DFT results

orthorhombic strontium aluminate (SrAl₂O₄) (Ama2) | DFT (PBEsol) | volume: 14 Å³/atom; vs experiment: SrAl2O4 (P21): volume 13.71 Å³/atom (diffraction)
hexagonal AlGa₂B₃N₆ (P6̄2m) | optB88-vdW | calculated smallest direct gap: 2.116 eV
SrPbHf2O6 (Imm2) | DFT (PBEsol) | hole mass (harmonic mean over directions): 1.775 m_e | median energy of the optical transitions: 6.776 eV
triclinic C₄H₁₂F₄O₂Se₂Sn₂ (P1̄) | r2SCAN+D3(BJ) | calculated smallest direct gap: 4.222 eV
hexagonal bismuth fluoride (BiF₃) (P6₃/mmc) | DFT (PBEsol) | calculated band gap: 5.2 eV
tetragonal MnNb₄ (I4/m) | PET-OMat-S (machine-learned potential) | shear modulus (Hill average): 28.01 GPa | Young's modulus (Hill average): 79.84 GPa | elastic constant C11: 222.3 GPa | elastic constant C12: 166.0 GPa | elastic constant C13: 139.9 GPa | elastic constant C33: 269.4 GPa
monoclinic SnPb₃SeTe₂S (C2) | r2SCAN meta-GGA | energy of formation: -0.5 eV/atom
orthorhombic BiIn₂IrO₈ (Cmmm), +1.6% (001) biaxial strain | TPSS | net moment: 0.2 μB/atom
tetragonal PtPbN (P4₂/mmc) | r2SCAN-L | density of states within about 0.2 eV of the Fermi level: 0.374 states/eV per atom
cubic Al₂RuTi (F4̄3m), +2.25% (111) biaxial strain | DFT-LDA (remark: doubtful: the gap is so narrow that the bands may be inverted) | mean electron mass: 0.35 m_e
In2Al5P6As (R3m) | PET-OMAD-S (machine-learned potential) (remark: without LO-TO splitting) | top optical phonon: 457 cm-1
monoclinic NbTaLa₂O₈ (C2), -2.25% (100) biaxial strain | DFT (PBEsol) | calculated smallest direct gap: 3.785 eV
orthorhombic InAu₃Sb₂ (Cmcm), -1% axial strain in the [100] direction | SCAN | volume: 23 Å³/atom
tetragonal AlVBi₂O₆ (P4/mmm) | r2SCAN meta-GGA | volume: 11 Å³/atom
V7Rh (Im-3m) | r2SCAN meta-GGA | volume: 13 Å³/atom
LaMnNP (P4/nmm), no spin | r2SCAN meta-GGA | density of states within about 0.4 eV of the Fermi level: 0.576 states/eV per atom | energy relative to the ferromagnetic start: 379.7 meV per Mn atom